DFT results

YIn5N6 (P31m), temperature: 300, grain: 50 by Boltzmann equation in PET-MAD, on a structure that the potential relaxed and DFT didn't → relative coherence contribution to the lattice thermal conductivity at 300 K (BTE, machine-learned potential) 1.00 %, four-phonon scattering rate normalized to the total rate for heat-carrying phonons at 300 K (BTE with MLP force constants) 6.0 %, thermal-conductivity-weighted median phonon mean free path at 300 K from the BTE with a machine-learning interatomic potential 110.6 nm, lattice thermal conductivity along the a axis at 300 K from the Boltzmann transport equation with a machine learning interatomic potential 46.75 W/mK, MLIP-based phonon thermal conductivity in the b direction at 300 K from Boltzmann transport theory 46.75 W/mK, κ$_L$,c(300 K) from MLIP + phonon BTE 50.01 W/mK
Zr$_3$Te$_4$ (P-3m1) by r²SCAN+D4 → compression modulus 45 GPa
BiAl2S4 (P4/nnc) by r2SCAN → volume per atom 24.8 Å³ per atom
KNaTa$_2$O$_6$ (Fm-3m) by r2SCAN → compression modulus 211 GPa
CsNbO2F2 (Pc) by r2SCAN → compression modulus 53 GPa
Zr$_3$O$_2$ (Amm2) by r2SCAN → total magnetic moment per atom 0.00 μ_B/atom
(H$_3$O)Mn$_7$FeO$_{16}$ (P1) by r²SCAN+U → ρ 4.31 g/cm³, signed distance to the hull of all other phases (positive above) 19 meV atom⁻¹
Sn5W2S13 (P312) by HSE06+D3 → volume per atom 21.8 Å³ per atom
CsGeSbS$_4$ (P2$_1$) by r²SCAN+rVV10 → total magnetic moment per atom 0.00 μ_B/atom
Zn$_2$SiAs$_2$Se (I-4m2) by r2SCAN → ΔE$_f$ -0.43 eV/atom
Bi$_2$CuFeO$_6$ (R3) by r²SCAN+U → compression modulus 120 GPa
KGeNbO5 (P-1), (110) surface by r²SCAN+rVV10 → ionization potential (IP) 6.17 eV
Cu2MgTe2 (P-3m1) by r2SCAN → ρ 6.19 g/cm³, signed distance to the hull of all other phases (positive above) 113 meV atom⁻¹, atomisation energy per atom 3.16 eV/atom
Cu$_2$Al$_4$Bi (I4/mmm) by r2SCAN → volume per atom 18.7 Å³ per atom
Ga$_4$Hf$_4$N$_4$S$_3$ (P-3m1) by r²SCAN+rVV10 → ΔE$_f$ -1.36 eV/atom
sodium cuprate(III) (Pmmn) by r²SCAN+U → ρ 4.36 g/cm³, signed distance to the hull of all other phases (positive above) 5 meV atom⁻¹
Li$_2$ZnGa (110) surface (F-43m) by r2SCAN → E$_{vac}$ − E$_F$ 3.97 eV
SrBi2O6 (P-31m) by r2SCAN → compression modulus 83 GPa
TlTe$_3$ (Im-3m) by r²SCAN+rVV10 → shear modulus of elasticity 12 GPa, Young's modulus E 34 GPa
InSb$_2$O$_6$ (P4$_2$/mnm) by r²SCAN+rVV10 → volume per atom 12.6 Å³ per atom
NbW3 (R-3m) by r2SCAN → compression modulus 281 GPa
zincblende Ge$_{0.5}$Si$_{0.5}$ by r²SCAN, quasi-harmonic to first order → mean linear thermal expansion coefficient at 300 K from r2SCAN 4.5 ppm/°C, average linear thermal expansion coefficient from 300 to 1000 K calculated with r2SCAN 5.4 ppm/°C, r2SCAN-calculated mean Grüneisen constant at 300 K 0.68, α$_V$ B$_T$ (300 K, r²SCAN) 1.13 MPa/K
Na$_2$BiNi$_2$V$_3$O$_{12}$ (I4$_1$/acd) by r²SCAN+U (remark: the magnetic order is undecided) → highest magnetic moment on any atom 1.70 μB, spontaneous magnetization 0.00 T, ferromagnetic stabilization energy relative to the lowest competing magnetic order -1 meV per magnetic atom
HgTiO3 (R-3) by r²SCANh → computed minimum direct band gap 2.85 eV, computed E$_g$ (with SOC) 2.77 eV, ρ 8.04 g/cm³, signed distance to the hull of all other phases (positive above) 52 meV atom⁻¹
KAlTe$_2$ (I4/mcm) by r²SCAN+rVV10 → ρ 4.21 g/cm³, signed distance to the hull of all other phases (positive above) -84 meV atom⁻¹, atomisation energy per atom 3.37 eV/atom
KCoO2 (P4/nmm), temperature: 300 by Boltzmann equation in r²SCAN+U+rVV10 (remark: without scattering by spins) → average lattice thermal conductivity at 300 K (dispersion-corrected r2SCAN+U) 9.34 W/mK, r2SCAN+U BTE phonon thermal conductivity κ$_{ph}$ in the direction of poorest heat conduction at 300 K 5.85 W/mK, κ$_L$,max/κ$_L$,min at 300 K from the r²SCAN+U phonon BTE 1.90
anti-NiAs-type niobium(III) nitride by r2SCAN → compression modulus 334 GPa [experiment: NbN (hexagonal epsilon, P63/mmc): bulk modulus 373 GPa (ceramic, 300 K, ultrasonic measurements)]
RhPS (001) surface (Pbca) by r²SCAN+rVV10 → ionization potential (IP) 5.65 eV
thulium oxide iodide (P4/nmm), temperature: 300 by Boltzmann equation in r²SCAN+D4 → lattice thermal conductivity (κ$_{xx}$ + κ$_{yy}$ + κ$_{zz}$)/3 at 300 K (r2SCAN, BTE) 5.42 W/mK, lowest principal lattice thermal conductivity at 300 K from the phonon Boltzmann equation with r2SCAN force constants 0.54 W/mK, κ$_L$,max/κ$_L$,min (r2SCAN+vdW, 300 K) 14.7, mean relative phonon linewidth at 300 K (dispersion-corrected r2SCAN) 2.1 %, off-diagonal share of the lattice thermal conductivity at 300 K from r2SCAN Boltzmann transport 2.00 %
Li$_2$Sc$_2$CO$_2$ (R-3m) by r2SCAN → total magnetic moment per atom 0.00 μ_B/atom
yttrium orthoborate (P2$_1$2$_1$2$_1$) by HSE06+D3 → frequency of the highest optical mode at Γ calculated with the HSE06 hybrid functional, neglecting LO–TO splitting 1408 cm⁻¹, fraction of the total IR intensity in the strongest line (HSE06) 26 %, band strength A of the most intense infrared absorption with the HSE06 hybrid functional 1163 km/mol per formula unit, total IR intensity per unit volume (HSE06) 76.75 km/mol per Å³, HSE06 frequency of the most intense IR mode 1231 cm⁻¹
Ac2Si2O7 (P21/c) by HSE06 → computed band gap 6.37 eV